According to DFT (r2SCAN), MoGeSi in I4mm has an incompressibility of 196 GPa. At the DFT-LDA level, a (110) slab of L10 NiPt (thickness t = 11.5 Å) shows a net spin moment of 0.56 μB per atom. In the lab, undoped WSe2 (2H, P63/mmc) shows a band gap of 1.2 eV (bulk, indirect). According to HSE06@PBE, the neutral O interstitial (Oᵢ) in 2H-WSe₂ in P6₃/mmc, no. 194 (supercell size: 24 atoms) has a calculated widest gap in the density of states around EF of 1.218 eV and a calculated electronic gap between occupied and empty levels of 1.218 eV. At the DFT (PBE) level, a (110) slab of LiAg₂Ge in Fm3̄m, no. 225 (thickness t = 4.5 Å) shows a surface energy of 0.61 J m⁻². According to rigid-ion Morse (force field), BaSrZrTiO₆ in I4̄, no. 82 (remark: doubtful) has a mean atomic volume of 13.4 Å³/atom. According to MACE-MPA-0 (machine-learned potential), the (100) surface of WTiSi2 in Imm2 (7.7 Å film) has a surface energy of 2.13 J m⁻². At the PBE+D3(BJ) level, a 2D sheet of InGaSSe in P3̄m1, no. 164 (1 ML) shows an E_vac − E_VBM of 5.86 eV. According to DFT (r2SCAN), the (11-20) surface of Si3Ge2Sn in P3m1 (8.1 Å film, hydrogen-capped) has a surface formation energy with respect to the bulk and H₂ molecules of 0.173 J m⁻². When bulk GeO2 (rutile, P42/mnm) is measured, the band gap is 4.68 eV (10 K, optical absorption). At the HSE06@PBE level, the (110) surface of rutile GeO2 in P42/mnm (12.5 Å film) shows a calculated electronic band gap of 3.07 eV. According to HSE06@PBE, a sheet of WSSe in P-3m1 (3 layers) (remark: doubtful) has an E_vac − E_VBM of 5.23 eV. According to DFT (PBE), a (100) slab of Ta₆C₅Si in C2/m, no. 12 (thickness t = 4.9 Å) has a surface energy of 3.24 J m⁻². According to DFT (PBEsol), a (100) slab of Sr₄Bi₂O in I4/mmm, no. 139 (thickness t = 5.1 Å) has a conduction band minimum below the vacuum level of 1.53 eV.